## BaSb in C2/m, no. 12
derived from the RPA on formation and cohesion (on PBEsol's orbitals) results
compound E_f per Ba atom (RPA): -2.21 eV

## NaMnF4 in P21/c, no. 14
r²SCAN results
mean atomic volume: 12.0 Å3/atom
experiment: volume = 12.81 Å³/atom (diffraction)

## ScIrB2 in Pnma, no. 62, temperature: 1600
PET-MAD results
mean linear thermal expansion coefficient from 300 to 1600 K by molecular dynamics with a universal interatomic potential: 10.6 ppm/K
thermal expansion anisotropy (max − min over the cell axes) from 300 K to 1600 K in MD with a universal interatomic potential: 6.6 ppm/K

## Mn3F8 in P-1, no. 2
r²SCAN+U results
calculated density: 3.80 g/cm³
energy above the convex hull of competing phases: 34 meV atom⁻¹

## InGaTe2 in I4/mcm
PBEsol results
calculated Eg: 0.00 eV

## Li3Eu4As3F2 in R3m, no. 160
r²SCAN results
mean atomic volume: 20.8 Å3/atom

## LuBiSe3 in P21/m
r²SCAN+rVV10 results
formation energy from the elements: -1.25 eV per atom

## SrMnCrThO6 in P-1
r²SCAN+U results
largest atomic magnetic moment: 3.28 μ_B
magnetisation μ0M: 0.00 T
ferromagnetic stabilization energy relative to the lowest competing magnetic order: -25.1 meV per magnetic atom

## IrBi2 in Pnma, no. 62
r²SCAN results
mean atomic volume: 26.6 Å3/atom

## barium fluoride (BaF2) in I4/mmm, no. 139
PBE results
magnetization M: 0.00 μB/atom

## Ag2ReI2Cl4 in I4/mmm
r²SCAN+rVV10 results
formation energy from the elements: -0.46 eV per atom

## Ra3In2O5Cl2 in I4/mmm, no. 139
r²SCAN results
calculated density: 7.35 g/cm³
energy above the convex hull of competing phases: -7 meV atom⁻¹
cohesive energy per atom: 4.60 eV per atom